First-principles data

r²SCAN predicts that SrCuP in P63/mmc has a lattice constant a of 4.104 Å and a lattice constant c of 8.525 Å. As measured, it has a = 4.146, c = 8.376 Å (X-ray diffraction).
r²SCAN+D3(BJ) predicts that a 2D sheet of rhombohedral HfS6TiZr in R3 (1L) has an electron affinity of 5.5 eV.
PBE+D3(BJ) predicts that a 2D sheet of monoclinic MoS4W in Cm (2-layer slab) has a hole mass (harmonic mean over directions) of 0.935 m_e.
CHGNet 0.3.0 (machine-learned potential) gives tetragonal AlGa2InP4 in I-42m a volume of 22 Å³/atom.
MACE-MPA-0+D3(BJ) (machine-learned potential) gives a sheet of Cd3HgCl5Br3 in Cm (1 layer) a formation energy of -1.1 eV/atom.
r²SCAN predicts that neutral H in an interstitial position (H_i) in triclinic AlGaIn4P6 in P1 (36-atom supercell, elemental reference states) (remark: doubtful: it includes the strain energy of another functional's geometry) has a formation energy of 1.8 eV.
PBE gives Ti3V2Si3 in P63/mcm a density of states within about 0.4 eV of the Fermi level of 0.681 states/eV per atom.
PBEsol gives the (010) surface plane of monoclinic IrPtSi2 in P21/m (5.3 Å slab) a surface energy of 2.1 J/m2.
LDA predicts that Mg2SO in I-42d has a volume of 17 Å³/atom.
r²SCAN predicts that B substituting for C (BC) in hexagonal CMoNTa in P-6m2 (12.5% B doping) has a density of states within about 0.4 eV of the Fermi level of 0.431 states/eV per atom.
SevenNet-0 (machine-learned potential) gives the (100) surface plane of tetragonal FeNi3 in I4/mmm (7.0 Å slab) a surface energy of 2.0 J/m2.
LDA predicts that the (110) surface plane of anatase titania in I41/amd (6.7 Å slab) has a calculated smallest direct gap of 2.160 eV. In experiments on bulk TiO2 (anatase, I41/amd), the smallest direct gap is 3.5 eV.
r²SCAN predicts that Fe substituting for Co (FeCo) (site 1 of 2) in alpha-dicobalt silicide (1/16 substitution) has a lattice constant a of 4.864 Å, a lattice constant b of 3.699 Å, a lattice constant c of 7.004 Å, a mean distance from the doped site to its 13 nearest neighbours of 2.524 Å and a change in volume per atom of 0.625 %.
r²SCAN predicts that the (111) surface plane of cubic elemental iron in Fm-3m (9.8 Å slab) (remark: doubtful) has a work function of 5.2 eV. Experiment gives Fe (bcc, Im-3m) a work function of 4.81 eV (single crystal, (111) face, photoemission).
PBE predicts that a neutral Be vacancy defect (VBe) (12-fold site) in monoclinic Be12Ta in C2/m (supercell of 26 atoms) has a density of states within about 0.4 eV of the Fermi level of 0.193 states/eV per atom.
PBE gives tetragonal Cd2HgSeTe2 in I-4m2 a formation energy of -0.4 eV/atom.
LDA predicts that the (101) surface plane of tetragonal Ni2S2Tl in I4/mmm (3.6 Å slab) (remark: doubtful: it includes the strain energy of another functional's geometry) has a surface energy of 0.6 J/m2.
PBE0@PBE predicts that the (001) surface plane of scheelite-type INaO4 in I41/a (8.8 Å slab) has a calculated smallest direct gap of 5.202 eV.
HSE06 gives a neutral Se vacancy in NaCuSe in P4/nmm (24-atom cell) a calculated widest gap near the Fermi level of 1.565 eV and a calculated gap between filled and empty levels of 1.565 eV.
PBE+D3(BJ) predicts that a neutral P vacancy defect (VP) (next to 3 B and 1 Ga) in monoclinic Al2BGa2P5 in Cm (30-atom supercell, elemental reference states) (remark: doubtful: it includes the strain energy of another functional's geometry) has a formation energy of 2.7 eV.
PBE predicts that the (100) surface plane of orthorhombic MgO2Zn in Pmn21 (9.9 Å slab) has a surface energy of 1.1 J/m2.
HSE06@PBE predicts that the (010) surface plane of monoclinic Al2As5GaIn2 in Cm (6.2 Å slab) has an electron affinity of 4.6 eV.
PBE+U+D3(BJ) gives N substituting for O (site 2 of 5) in H2CuSO5 in P-1 (5% N) (remark: doubtful) a net spin moment of the cell of 1.001 μB and a largest spin moment on one atom of 0.749 μB.
PET-OMat-S (machine-learned potential) predicts that the (010) surface of TaNbO5 in Cm (3.8 Å film) has a surface energy of 0.5 J/m2.